ordered Si0.5Sn0.5 (Cm) by PBE → volume 28.2 Å³/atom
Bi1 Sb3 Se2 Te4 (Cm) by PBE+D3(BJ) → volume 30.2 Å³/atom
Ba2 O6 Ti1 Zr1 (Fm-3m) by MACE-MPA-0+D3(BJ) (machine-learned potential) → volume 14.0 Å³/atom
Be2Br3Cl (Cm) by r²SCAN+D3(BJ) → volume 25.4 Å³/atom
příbramite (CuSbSe2) (Pnma) by SevenNet-l3i5 (machine-learned potential) → volume 24.6 Å³/atom
Pt3 Sc2 Si2 (Pbam) by SevenNet-0 (machine-learned potential) → volume 16.3 Å³/atom; vs measured: volume 15.87 Å³/atom (298 K, diffraction)
orthorhombic RuB2 by r2SCAN → volume 9.0 Å³/atom; vs measured: volume 8.97 Å³/atom (diffraction)
La1 Na1 O12 Pb2 Ti4 (P-42m) by PBE → volume 12.2 Å³/atom
Mo2 Ta2 W1 (C2/m) by PBE → volume 16.7 Å³/atom
Hf1 Mo1 N2 (P-6m2) by MACE-MPA-0 (machine-learned potential) (remark: doubtful: it relaxed to a cell whose proportions differ from the given one's by over 8%) → volume 10.9 Å³/atom
ordered InAs0.6Sb0.4 (I-4m2) by PBEsol → volume 30.7 Å³/atom
Cd1 Mg5 (P-62m) by r2SCAN → volume 21.7 Å³/atom
Cd3 Se1 Te3 Zn1 (R3m) by PBEsol → volume 31.4 Å³/atom
Al7 Co1 (C2/m) by PET-OMat-S (machine-learned potential) → volume 15.1 Å³/atom
Ge3 N8 Si2 Sn1 (Pm) by PBEsol → volume 12.4 Å³/atom
Li2 Pt1 Sb1 (F-43m) by MACE-MPA-0 (machine-learned potential) → volume 15.9 Å³/atom
Ag3 Zn1 (Pm-3m) by PBE → volume 17.1 Å³/atom
Li1 O3 Ta1 (C2/m) by PBE → volume 12.5 Å³/atom; vs measured: Li1 O3 Ta1 (R3c): volume 10.57 Å³/atom (293 K, diffraction)
HgIn2 (I4/mmm) by PBEsol → volume 24.5 Å³/atom
GeHfSiO6 (P2) by SevenNet-l3i5 (machine-learned potential) → volume 18.3 Å³/atom
Na2BiNbO6 (Fm-3m) by r2SCAN → volume 13.1 Å³/atom
Cu1 Ga1 I4 (C2/m) by PBE+D3(BJ) → volume 30.6 Å³/atom; vs measured: Cu1 Ga1 I4 (I-4): volume 35.91 Å³/atom (diffraction)
ZnGeO3 ilmenite by MACE-MPA-0 (machine-learned potential) → volume 10.3 Å³/atom
Ag3 Pd1 (Pm-3m) by PBE → volume 17.1 Å³/atom
Ga1 In1 O3 (R3c) by PBE → volume 11.5 Å³/atom; vs measured: Ga1 In1 O3 (P63/mmc): volume 11.42 Å³/atom (diffraction)
hcp Mg (P63/mmc) by MEAM (force field) → volume 23.2 Å³/atom; vs measured: volume 23.79 Å³/atom (diffraction)
B2 Fe4 Mn1 Si1 (I4/mcm) by PBEsol → volume 9.5 Å³/atom
MnP-type PdGe (Pnma) by SevenNet-0 (machine-learned potential) → volume 16.6 Å³/atom; vs measured: volume 15.75 Å³/atom (diffraction)
antiperovskite Mn3GaC by PBE → volume 11.1 Å³/atom; vs measured: volume 11.83 Å³/atom (diffraction)
Ge1 Nb1 Si3 W1 (Pm) by PET-MAD-S 1.6 (machine-learned potential) → volume 14.3 Å³/atom
Al1 F7 Na2 Ni1 (Imma) by PBEsol → volume 11.8 Å³/atom
C3 Mo4 Si3 W2 (P321) by SevenNet-0 (machine-learned potential) → volume 12.9 Å³/atom